hybrid DFT (HSE06) predicts that the (110) surface of zinc-blende CdTe (space group F-43m) (9.1 Å film) has an electron affinity (EA) of 3.41 eV. As measured, CdTe (zinc blende, F-43m) has an electron affinity of 4.3 eV.
DFT (PBE) predicts that a Cd2ZnS2Se(010) slab (space group #44) (slab thickness = 12.2 Å) has an electron affinity (EA) of 4.19 eV.
hybrid DFT (HSE06) predicts that a Ge3SSeTe(11-20) slab (space group #156) (slab thickness = 7.9 Å) has an electron affinity (EA) of 3.88 eV.
revPBE predicts that a two-dimensional crystal of ordered In0.5Ga0.5Se (remark: doubtful) has an electron affinity (EA) of 3.72 eV.
DFT (PBEsol) gives an In2GaAs2Sb(010) slab (space group #44) (slab thickness = 6.4 Å) an electron affinity (EA) of 4.40 eV.
DFT (r2SCAN) gives a Ga2CO(11-20) slab (space group #160) (slab thickness = 6.6 Å) an electron affinity (EA) of 4.98 eV.
DFT (r2SCAN) gives the (100) surface of GeZrO4 (space group Cmmm) (13.2 Å film) an electron affinity (EA) of 6.58 eV.
HSEsol predicts that an ordered In0.5Ga0.5P0.5As0.5(11-20) slab (space group #156) (slab thickness = 4.1 Å) has an electron affinity (EA) of 3.53 eV.
HSE06+D3(BJ) predicts that a MgSnO2(010) slab (space group #11) (slab thickness = 5.3 Å) has an electron affinity (EA) of 2.76 eV.
DFT (PBE) gives a BC8 Si(001) slab (13.3 Å film with H-terminated surfaces) an electron affinity (EA) of 4.19 eV.
HSE06@PBE predicts that a two-dimensional crystal of PbSe (space group #63) (3 ML) has an electron affinity (EA) of 3.34 eV. As measured, PbSe (Fm-3m) has an electron affinity of 4.2 eV.
PBE+D3(BJ) predicts that a two-dimensional crystal of SnSSe (space group #12) (2 ML) has an electron affinity (EA) of 5.25 eV.
DFT (LDA) gives the (010) surface of MgZn3O4 (space group Amm2) (11.5 Å film) (remark: doubtful: the cell's symmetry or starting geometry may have kept it from a lower structure) an electron affinity (EA) of 6.19 eV.
DFT (r2SCAN) predicts that a NaNCO(11-20) slab (space group #160) (slab thickness = 5.2 Å) has an electron affinity (EA) of 1.18 eV.
DFT (r2SCAN) gives a two-dimensional crystal of InSe (space group #160) (1 layer thick) an electron affinity (EA) of 4.20 eV. Experimentally, InSe (layered, R3m) has an electron affinity of 4.45 eV (few layers).
r2SCAN+D3(BJ) predicts that a two-dimensional crystal of WMo2S6 (space group #8) (4 ML) (remark: doubtful) has an electron affinity (EA) of 4.36 eV.
DFT (r2SCAN) gives a sheet of Ge2Sc2Se5 (space group P-3m1) (2 layers) an electron affinity (EA) of 4.89 eV.
r2SCAN+rVV10 gives a cubic AlN(110) slab (space group #216) (slab thickness = 9.3 Å) an electron affinity (EA) of 2.77 eV. Measurements on AlN (P63mc) find an electron affinity of 1.9 eV.
DFT (PBEsol) predicts that a SrCaPBr(110) slab (space group #123) (slab thickness = 12.3 Å) has an electron affinity (EA) of 2.88 eV.
DFT (PBE) gives a sheet of CrOCl (space group Pmmn) (1 layer) an electron affinity (EA) of 4.80 eV.
PBE0@PBE gives the (001) surface of LaNbO4 (space group I41/a) (8.6 Å film) an electron affinity (EA) of 1.72 eV.
PBE+D3(BJ) predicts that a CuPt-ordered In0.5Al0.5P(11-20) slab (space group #160) (slab thickness = 6.1 Å) has an electron affinity (EA) of 4.79 eV.
DFT (LDA) predicts that the (110) surface of stishovite (SiO2) (space group P42/mnm) (5.9 Å film) has an electron affinity (EA) of 4.17 eV. In the lab, SiO2 (amorphous) shows an electron affinity of 0.9 eV (298 K).
RPBE predicts that an ordered In0.8Al0.2As(11-20) slab (space group #160) (slab thickness = 6.5 Å) has an electron affinity (EA) of 4.22 eV.
HSE06@PBE gives the (11-20) surface of rhombohedral BiAlO3 (space group R3c) (8.1 Å film) an electron affinity (EA) of 2.20 eV.
DFT (PBE) predicts that a NaLuO2(001) slab (space group #141) (slab thickness = 10.1 Å) has an electron affinity (EA) of 1.42 eV.
DFT (PBEsol) predicts that the (10-10) surface of Mg2CdZn3O6 (space group P31m) (9.9 Å film) has an electron affinity (EA) of 4.20 eV.
DFT (PBEsol) predicts that a Rb3BrI2(110) slab (space group #123) (slab thickness = 9.1 Å) has an electron affinity (EA) of 1.76 eV.
rev-vdW-DF2 gives a two-dimensional crystal of orthorhombic GeSe (4 ML) an electron affinity (EA) of 3.89 eV. Experiment gives GeSe (Pnma) an electron affinity of 4.27 eV (ionisation energy less the band gap).
RPBE predicts that a zincblende AlAs(110) slab (space group #216) (slab thickness = 18.1 Å) has an electron affinity (EA) of 4.29 eV. When AlAs (F-43m) is measured, the electron affinity is 3.5 eV (300 K).
hybrid DFT (HSE06) gives a two-dimensional crystal of BiSb3Te3Se3 an electron affinity (EA) of 4.64 eV.
DFT (PBE) predicts that a CaZn2Sb2(11-20) slab (space group #164) (slab thickness = 4.5 Å) has an electron affinity (EA) of 3.35 eV.